Computed values

With HSE06, we obtain for CaCu6Ga2 [P4/mmm, tetragonal] a calculated band gap of 0.00 eV.
With r2SCAN+rVV10, we obtain for Mo2As3 [C2/m, monoclinic] (+2% uniaxial strain along [001]) a density of states within about 0.2 eV of the Fermi level of 0.360 states/eV per atom, an energy relative to the unstrained cell of 3.159 meV/atom and a uniaxial stress, positive in tension of 3.075 GPa.
With MACE-MPA-0 (machine-learned potential), we obtain for In5AlP3Sb3 [Amm2, orthorhombic] an energy of formation of 0.03 eV per atom.
With OFR2, we obtain for TiReSTe3 [P3m1, trigonal] a density of states within about 0.2 eV of the Fermi level of 0.650 states/eV per atom.
As measured, Y2Mo2O7 (pyrochlore, Fd-3m) at ambient pressure has a = 10.2 Å (polycrystal, approximate). With r2SCAN, we obtain for pyrochlore Y2Mo2O7 (at 15 GPa) a lattice constant a of 10.05 Å, a density of 6.297 g/cm³, a mean distance to the nearest neighbour of 2.042 Å, a shortest distance from O to its first shell of neighbours of 1.991 Å, a longest distance from O to its first shell of neighbours of 2.177 Å and a change in volume of -6.329 %.
With HSE12s, we obtain for UPdSb2 [P4/nmm, tetragonal] (+1% biaxial strain in the (001) plane) a density of states within about 0.4 eV of the Fermi level of 0.379 states/eV per atom and a largest spin moment on one atom of 2.011 μB.
Calculations on C6H10ClNO2 [P-1, triclinic] with rVV10 yield an energy of formation of -0.40 eV per atom.
With SG4, we obtain for BaAuSn [Pmmm, orthorhombic] a density of states within about 0.2 eV of the Fermi level of 0.657 states/eV per atom and an energy relative to the P-6m2 structure of 49.06 meV/atom.
Calculations on Sr4Hf3O10 [I4/mmm, tetragonal] (-1% biaxial strain in the (110) plane) with r2SCAN yield a lattice constant a of 4.094 Å, a lattice constant c of 28.81 Å, a density of 7.197 g/cm³, a mean distance to the nearest neighbour of 2.181 Å, a shortest distance from Hf to its first shell of neighbours of 2.039 Å and a longest distance from Hf to its first shell of neighbours of 2.061 Å.
As measured, unstrained Nb3Si (Pm-3m) has a volume of 18.79 Å³/atom (diffraction). With r2SCAN, we obtain for A15 Nb3Si (+1.2% biaxial strain in the (111) plane) a volume of 16.7 Å³ per atom.
With PBEsol, we obtain for Co3Pd4Ni [Pmm2, orthorhombic] (remark: without LO-TO splitting) a top optical phonon of 253 cm⁻¹.
With PBEsol, we obtain for V3Ta5 [P4/mmm, tetragonal] (+2% biaxial strain in the (001) plane, other dimensions held) (remark: doubtful) an energy relative to the unstrained cell of 16.52 meV/atom.
With PET-MAD-S 1.6 (machine-learned potential), we obtain for Mo4W5 [C2/m] (-2% biaxial strain in the (001) plane) an energy relative to the unstrained cell of 16.32 meV/atom and a mean in-plane stress, positive in tension of -8.376 GPa.
Calculations on L12 VPd3 with PBEsol yield a lowest optical phonon at the zone centre (negative if imaginary) of 143.2 cm⁻¹.
Calculations on Ag3NbO4 [I-42m] with AM05 yield a calculated smallest direct gap of 0.484 eV.
Calculations on NaMnO2 [P2/c, monoclinic] with PBEsol yield a shortest distance from Mn to its first shell of neighbours of 1.904 Å and a longest distance from Mn to its first shell of neighbours of 1.920 Å.
Calculations on Rh2CoPtAl4 [R-3m, rhombohedral] (+2% biaxial strain in the (0001) plane) with HSE06 yield a calculated band gap of 0.00 eV.
With PBEsol, we obtain for CoPd4Zn [P4/mmm, tetragonal] (at 6 GPa) a volume of 13.3 Å³ per atom.
Calculations on LaGaTeSe [Pm] with r2SCAN yield an energy of formation of -1.42 eV per atom.
With PBEsol, we obtain for PbGeAs2O8 [C2/m, monoclinic] (on the lattice of BaGeAs2O8) an elastic Debye temperature of 349.4 K.
Calculations on La2Cr2CSi2 [I4/mmm, tetragonal] (at 4 GPa) with HSE06 yield a volume of 17.4 Å³ per atom.
With PET-OMat-S (machine-learned potential), we obtain for V4Ru8Ga3Si [Pmmm, orthorhombic] (-3% uniaxial strain along [010], other dimensions held) an energy relative to the unstrained cell of 14.67 meV/atom and a uniaxial stress, positive in tension of -12.05 GPa.
With SevenNet-0 (machine-learned potential), we obtain for Ba3Mg3In2Ga [P-62m, hexagonal] a volume of 33.0 Å³ per atom.
Calculations on Ru4Pt3 [Imm2] with PBEsol yield a volume of 14.0 Å³ per atom.
Calculations on Pt5Ni3 [Cmmm, orthorhombic] (spins alternating (100) planes) with r2SCAN yield a density of states within about 0.4 eV of the Fermi level of 1.382 states/eV per atom and a largest spin moment on one atom of 0.859 μB.
With r2SCAN, we obtain for Ba4BiO6 [R-3c] (-1.2% biaxial strain in the (10-10) plane) a volume of 18.9 Å³ per atom.
With PET-OMAD-S (machine-learned potential), we obtain for Ga3BP4 [P-4m2, tetragonal] (Pmm2 order) an energy relative to the P-4m2 order of 0.000 meV/atom.
With MACE-MPA-0 (machine-learned potential), we obtain for CsCrTe2 [R3m] (-0.5% biaxial strain in the (0001) plane) an energy relative to the unstrained cell of 0.343 meV/atom and a mean in-plane stress, positive in tension of -0.331 GPa.
With PBEsol, we obtain for TiNi2Si6 [Immm] (+2% biaxial strain in the (010) plane) a density of states within about 0.2 eV of the Fermi level of 0.473 states/eV per atom, an energy relative to the unstrained cell of 5.306 meV/atom and a mean in-plane stress, positive in tension of 2.831 GPa.
Calculations on TiGaCl6 [R-3, rhombohedral] with PBEsol (remark: without LO-TO splitting) yield a top optical phonon of 283 cm⁻¹.
Calculations on B2ClBr5 [Pm, monoclinic] (at 1 GPa) with HSE06+D3 yield a calculated smallest direct gap of 5.268 eV.
Calculations on Fe4IrNiGe2 [P-4m2, tetragonal] with r2SCAN (remark: doubtful: it relaxed to a cell whose proportions differ from the given one's by over 8%) yield an energy of formation of -0.12 eV per atom.